DFT results

Within DFT (r2SCAN), ScHf$_{2}$GeSi$_{2}$ (space group #63) is found to have a shear modulus of 85 GPa and a Young's modulus of 210 GPa. Mg$_{38}$TeSe$_{31}$S$_{6}$ (space group #174) was studied in DFT (r2SCAN), where its shear modulus equals 38 GPa and its Young's modulus equals 96 GPa. Ca$_{3}$Gd$_{9}$Al$_{13}$Si$_{7}$O$_{44}$N$_{4}$ (space group #5) was studied in DFT (r2SCAN), where its shear modulus equals 109 GPa and its Young's modulus equals 272 GPa. SrZn$_{3}$Te$_{4}$ (space group #121) was studied in DFT (r2SCAN), where its shear modulus equals 8 GPa and its Young's modulus equals 23 GPa. Pt$_{8}$Pb (space group #164) (no spin) was studied in DFT (r2SCAN), where its shear modulus equals 41.7 GPa and its Young's modulus equals 118 GPa. MgHf$_{3}$N (space group #63) was studied in DFT (r2SCAN), where its shear modulus equals 78 GPa and its Young's modulus equals 193 GPa. Cd$_{2}$Al$_{6}$Te$_{11}$ (space group #1) was studied in r2SCAN+rVV10, where its shear modulus equals 18 GPa and its Young's modulus equals 46 GPa. ScTiAsP (space group #129) was studied in r2SCAN+rVV10, where its shear modulus equals 73 GPa and its Young's modulus equals 181 GPa. Within DFT (r2SCAN), Ag$_{3}$Au$_{2}$Zn$_{2}$ (space group #166) is found to have a shear modulus of 25 GPa and a Young's modulus of 71 GPa. Within DFT (r2SCAN), NaIr$_{5}$Zn$_{2}$Al$_{2}$As (space group #129) is found to have a shear modulus of 66 GPa and a Young's modulus of 168 GPa. Within DFT (r2SCAN), Pt$_{2}$Hf$_{8}$N$_{7}$ (space group #166) is found to have a shear modulus of 105 GPa and a Young's modulus of 275 GPa. Ge$_{7}$Se$_{12}$F$_{4}$ (space group #81) was studied in r2SCAN+rVV10, where its shear modulus equals 11 GPa and its Young's modulus equals 27 GPa. Within DFT (r2SCAN), Ta7Ni18Pd3 (space group C2/m) is found to have a shear modulus of 100 GPa and a Young's modulus of 263 GPa. Experimentally, Ca(OH)2 (P-3m1) has a shear modulus of 21.2 GPa (single crystal, Brillouin scattering) and a Young's modulus of 38 GPa. hydrated lime (space group #164) was studied in DFT (r2SCAN), where its shear modulus equals 23 GPa and its Young's modulus equals 57 GPa. Within r2SCAN+rVV10, TiH6C2P2O6 (space group P63) is found to have a shear modulus of 11 GPa and a Young's modulus of 25 GPa. Rb$_{8}$PbBr$_{7}$ (space group #215) was studied in r2SCAN+rVV10, where its shear modulus equals 7 GPa and its Young's modulus equals 17 GPa. Within r2SCAN+rVV10, Ca$_{4}$Cd$_{2}$As$_{2}$Te$_{3}$ (space group #164) is found to have a shear modulus of 30 GPa and a Young's modulus of 75 GPa. Nd2NiIn (space group Cmcm) was studied in DFT-PBEsol, where its shear modulus equals 23 GPa and its Young's modulus equals 59 GPa. CsRbBa$_{2}$Zr$_{2}$Nb$_{2}$O$_{12}$ (space group #115) was studied in DFT (r2SCAN), where its shear modulus equals 98 GPa and its Young's modulus equals 242 GPa. Experiment gives Ti5Si4 (P41212) a Young's modulus of 241 GPa (polycrystal, nanoindentation at 50 mN). Ti$_{5}$Si$_{4}$ (space group #62) was studied in DFT (r2SCAN), where its shear modulus equals 102 GPa and its Young's modulus equals 249 GPa. Within DFT (r2SCAN), Ba2RhPd (space group P-3m1) is found to have a shear modulus of 14 GPa and a Young's modulus of 39 GPa. Tl$_{4}$Al$_{2}$SiTe$_{2}$S$_{5}$ (space group #2) was studied in DFT (r2SCAN), where its shear modulus equals 5 GPa and its Young's modulus equals 14 GPa. Within DFT (r2SCAN), YFeB$_{4}$ (space group #55) is found to have a shear modulus of 190 GPa and a Young's modulus of 429 GPa. Within r2SCAN+U, CaVSi$_{2}$O$_{6}$ (space group #15) is found to have a shear modulus of 65 GPa and a Young's modulus of 164 GPa.